{"compound": "SrCa", "space_group": "R-3m", "method": "r²SCAN+D3(BJ)", "average volume per atom [A^3/atom]": 48.6}
{"compound": "magnesium germanium diphosphide (MgGeP2)", "space_group": "I-42d", "system": "(100) biaxial strain, ε = -1%", "method": "DFT (PBEsol)", "average volume per atom [A^3/atom]": 21.7}
{"compound": "L12 Ni3Ge", "space_group": "Pm-3m", "method": "HSE06 hybrid DFT", "average volume per atom [A^3/atom]": 11.0}
{"compound": "CsInBr3", "space_group": "Imm2", "system": "-3% biaxial strain in the (001) plane", "method": "r2SCAN meta-GGA", "average volume per atom [A^3/atom]": 43.0}
{"compound": "Mg2CdZn3S6", "space_group": "P3m1", "method": "N12", "average volume per atom [A^3/atom]": 16.7}
{"compound": "CSi3", "space_group": "P-6m2", "system": "(0001) biaxial strain, ε = +0.75%", "method": "HSE06 hybrid DFT", "average volume per atom [A^3/atom]": 14.9}
{"compound": "SrSnWO6", "space_group": "P312", "method": "HSE06 hybrid DFT", "average volume per atom [A^3/atom]": 14.5}
{"compound": "Cd2AlPO2", "space_group": "Cmc21", "method": "r²SCAN+D3(BJ)", "average volume per atom [A^3/atom]": 16.7}
{"compound": "ZnHfN2", "space_group": "I-42d", "method": "DFT-LDA", "average volume per atom [A^3/atom]": 12.9}
{"compound": "titanium(II) sulfide (TiS)", "space_group": "P-6m2", "method": "AM05", "average volume per atom [A^3/atom]": 14.4, "experiment": "TiS (R-3m): volume = 14.86 Å³/atom (diffraction)"}
{"compound": "Rb2LiAlF6", "space_group": "P-3m1", "method": "DFT (PBEsol)", "average volume per atom [A^3/atom]": 14.7}
{"compound": "Sr4GeS5", "space_group": "I4", "system": "at 4 GPa", "method": "TM", "average volume per atom [A^3/atom]": 24.4}